gamma-GaSe in R3m by PBE => calculated bandgap 0.78 eV [measured: band gap = 2.1 eV (Photoluminescence)]